r²SCAN+U+rVV10 predicts that VSiF7 (space group P-3) has a volume of 14.7 Å³/atom.
r²SCAN+U predicts that ScNiCaO4 (space group #14) has a volume of 11.2 Å³/atom.
r²SCAN+rVV10 gives MnNb3P4 (space group #38) a volume of 16.0 Å³/atom.
r²SCAN+rVV10 predicts that TaCuF8 (space group #63) has a volume of 13.4 Å³/atom.
r2SCAN predicts that Mg3Ta2N4 (space group P21/m) (no spin) has a volume of 11.5 Å³/atom.
r2SCAN predicts that Cr3PoTe3 (space group #8) has a volume of 25.6 Å³/atom.
r²SCAN+rVV10 predicts that AgAsSe2 (space group #8) (no spin) has a volume of 21.5 Å³/atom. As measured, AgAsSe2 (R-3m) has a volume of 22.54 Å³/atom (diffraction).
r2SCAN gives GaSi5 (space group #44) a volume of 20.7 Å³/atom.
r²SCAN+rVV10 gives Cr2SiOSe4 (space group #51) a volume of 22.0 Å³/atom.
HSEsol predicts that ZnCd2MgTe4 (space group #82) has a volume of 32.2 Å³/atom.
r²SCAN+rVV10 predicts that CuPt-ordered Ga2SbAs has a volume of 25.5 Å³/atom.
r2SCAN gives Mg2Zn2SiN4 (space group Pbca) a volume of 11.8 Å³/atom.
rev-vdW-DF2 gives PoTeSe (space group #156) a volume of 31.5 Å³/atom.
r²SCAN+rVV10 gives AlSmSF4 (space group #12) a volume of 15.3 Å³/atom.
r²SCAN+D4 gives W2O5I2 (space group #15) a volume of 20.1 Å³/atom.
r²SCAN+rVV10 gives WS2 (space group #187) a volume of 19.8 Å³/atom. In experiments on WS2 (R3m), the volume is 17.74 Å³/atom (diffraction).